MoWO6 (space group Fm-3m, #225) by PBE (remark: without LO-TO splitting) → highest-frequency Γ mode without LO–TO splitting 1010 cm⁻¹
antifluorite Li2Se (space group Fm-3m) by PBE (remark: without LO-TO splitting) → highest-frequency Γ mode without LO–TO splitting 338 cm⁻¹
TiHfPb2O6 (space group I4/m, #87) by MACE-MPA-0 (machine-learned potential) (remark: without LO-TO splitting) → highest-frequency Γ mode without LO–TO splitting 763 cm⁻¹
BiCu (space group P63/mmc, #194), +3.6% axial strain along [1-100] at fixed cross-section by PBEsol (remark: without LO-TO splitting) → highest-frequency Γ mode without LO–TO splitting 197 cm⁻¹
B6P (space group R-3m, #166), external pressure of 6 GPa by PET-OMat-S (machine-learned potential) (remark: without LO-TO splitting) → highest-frequency Γ mode without LO–TO splitting 1075 cm⁻¹
PdRh (space group P4/mmm, #123) by PBEsol (remark: without LO-TO splitting) → highest-frequency Γ mode without LO–TO splitting 233 cm⁻¹
Ti2PbSnO6 (space group P4mm, #99) by PBE (remark: without LO-TO splitting) → highest-frequency Γ mode without LO–TO splitting 777 cm⁻¹
L10 PtPd (space group P4/mmm), -1.5% biaxial strain in the (001) plane by PBEsol (remark: without LO-TO splitting) → highest-frequency Γ mode without LO–TO splitting 215 cm⁻¹
ZrHfO4 (space group P-4m2, #115), under biaxial strain of +1.5% in the (001) plane, other dimensions fixed by PET-OMat-S (machine-learned potential) (remark: without LO-TO splitting) → highest-frequency Γ mode without LO–TO splitting 611 cm⁻¹
wurtzite ZnO (space group P63mc), +2% uniaxial strain along [1-100], other dimensions held by LDA (remark: without LO-TO splitting) → highest-frequency Γ mode without LO–TO splitting 537 cm⁻¹ [experiment: unstrained ZnO (P63mc): highest zone-centre phonon = 551.7 cm⁻¹ (single crystal, 10 K, inelastic neutron scattering)]
ZnCdSe2 (space group P-4m2, #115) by PET-OMat-S (machine-learned potential) (remark: without LO-TO splitting) → highest-frequency Γ mode without LO–TO splitting 185 cm⁻¹
NbTaYLaO8 (space group P2, #3) by MACE-MPA-0 (machine-learned potential) (remark: without LO-TO splitting) → highest-frequency Γ mode without LO–TO splitting 756 cm⁻¹